Calculated properties

Compound & Symmetry & Case & Functional & Result & expt. \\
\hline
β-BeO & - & - & PBEsol+D3 & E$_{form}$ -2.78 eV/atom & BeO (P63mc): formation enthalpy -609.4 kJ/mol (298 K, Kubaschewski thermochemical tables) \\
Ta2Mn3Be & R-3m & - & MACE-MPA-0 (machine-learned potential) & E$_{form}$ -0.26 eV/atom & - \\
AlHfBi & #129 & - & PET-OMat-S (machine-learned potential) & elastic modulus C$_{44}$ 29.39 GPa; VRH Poisson's ratio 0.338; longitudinal sound velocity v$_{l}$ (polycrystalline) 3.204 km s⁻¹; speed of sound (shear waves, polycrystal) 1.584 km s⁻¹; Debye temperature derived from elastic moduli 184.9 K & - \\
PdCu & #123 & using the AuCu cell parameters & PET-OMAD-S (machine-learned potential) & lowest zone-centre optic mode frequency (negative when imaginary) 148.1 cm⁻¹ & - \\